Calculated properties

Y4LuP5 in I4/m | r2SCAN | ΔHf: -1.87 eV atom⁻¹
In₃Al₃Se₂Te₄ in Cm | rev-vdW-DF2 | cell volume per atom: 32.0 Å³/atom
NpP in Fm-3m | PBEsol+SOC | magnetic moment per atom: 1.46 Bohr magnetons per atom
Cr-Pt-Cu compound Cr₂Pt₃Cu in P4/mmm | PBEsol | cell volume per atom: 13.2 Å³/atom
Mg₃Hg₄Se₂Te₅ in R3m, uniaxial strain ε = -1.6% along [0001] | BEEF-vdW | cell volume per atom: 34.2 Å³/atom
U-Co-Ga compound UCoGa₅ in P4/mmm | PET-OMat-S (machine-learned potential) | cell volume per atom: 17.4 Å³/atom [experiment: volume = 17.24 Å³/atom (diffraction)]
Sb₄N₆S in Pnnm | r2SCAN | cell volume per atom: 21.4 Å³/atom
Ta-Nb-Mn compound Ta₅Nb₅Mn₂ in Pmm2, Pmm2-ordered, unlike-pair fraction 34% | r2SCAN | crystal density: 12.21 g/cm^3 | mean nearest-neighbour (NN) spacing: 2.706 Å | unit-cell parameter a: 3.220 Å | b-axis length: 4.625 Å | c lattice constant: 13.51 Å
BaCuZnAl in R3m | PBEsol | ΔHf: -0.21 eV atom⁻¹
CsNa₂PSe₄ in I4̄2m | r2SCAN | lowest zone-center optical phonon frequency (negative if imaginary): 32.68 cm⁻¹
Co₅Ge₂Si₃ in P2/m | WC | magnetic moment per atom: 0.19 Bohr magnetons per atom
Cu-Au-Sn compound Cu₅AuSn₂ in Amm2, under biaxial strain of -2.25% in the (001) plane | SevenNet-l3i5 (machine-learned potential) | energy relative to the unstrained structure: 2.778 meV per atom | mean biaxial stress (tension positive): -0.995 GPa
WCrNi6 in Pmm2 | r2SCAN | ΔHf: -0.02 eV atom⁻¹
Ti-Ni-Al compound Ti₄NiAl₅ in P4/mmm | HSE06 | calculated energy gap: 0.00 eV
Ni-Ag-Cu-In compound NiAg₂CuIn₂ in P3m1, under biaxial strain of -3% in the (0001) plane | MACE-MPA-0 (machine-learned potential) | energy relative to the unstrained structure: 16.32 meV per atom | mean biaxial stress (tension positive): -5.008 GPa
lanthanum niobium oxide La₃NbO₇ in Cmcm | r²SCAN+rVV10 | calculated energy gap: 3.42 eV [experiment: La3NbO7 (phase not stated): band gap = 3.9 eV (powder)]
Co3Zn2B2 in Cmmm, spins alternating (001) planes | HSE06 (remark: doubtful: the cell isn't fully relaxed) | N(E) within ~0.4 eV of EF: 0.205 states/eV per atom | highest spin moment of any atom: 1.881 μB | energy difference ΔE relative to the calculation started from ferromagnetic (FM) order: 109.9 meV per Co atom
Co-Pt-Ni compound Co₆PtNi in C2/m, uniaxial strain ε = +1.2% along [100] | PBEsol | magnetic moment per atom: 1.39 Bohr magnetons per atom
Ba₂Sr₄N₃H₃ in C2/m, under biaxial strain of +1.5% in the (010) plane | PBEsol | energy relative to the unstrained structure: 2.173 meV per atom | mean biaxial stress (tension positive): 1.147 GPa
Nb-Au compound Nb₃Au₅ in P4/mmm | PBEsol+DMFT | largest persistent d-electron local moment in the paramagnet: 0.397 μB | largest instantaneous d-shell magnetic moment: 1.835 μB | quasiparticle mass enhancement 1/Z: 1.235
HfVSe₂Te₂ in P3m1, external pressure of 1.5 GPa | HSE06 | highest spin moment of any atom: 1.841 μB
Ca-Zn-Ga compound Ca₃Zn₂Ga in P3̄m1 | PBEsol | N(E) within ~0.4 eV of EF: 0.568 states/eV per atom
niobium molybdenum titanium oxide NbMoTi₂O₈ in C222, under biaxial strain of -1.5% in the (001) plane | r2SCAN | unit-cell parameter a: 5.411 Å | b-axis length: 9.645 Å | c lattice constant: 5.597 Å | crystal density: 4.691 g/cm^3 | mean nearest-neighbour (NN) spacing: 1.966 Å | shortest Nb–X distance (X in the first shell): 1.951 Å
TeAsBr in C2/m, in the TeAsI lattice | B1WC | calculated lowest direct band-gap energy E_dir: 1.554 eV